DFT results

| Compound | Symmetry | System | Theory | Result | lab value |
|---|---|---|---|---|---|
| galena (PbS) | Fm-3m | +1.5% biaxial strain in the (001) plane | r2SCAN | theoretical minimum vertical band gap 0.783 eV | unstrained PbS (rocksalt, Fm-3m): smallest direct gap = 0.41 eV (300 K, direct) |
| kotulskite (palladium monotelluride) | P6_3/mmc | - | r2SCAN | mean atomic volume 22 A^3/atom | volume = 21.17 Å³/atom (diffraction) |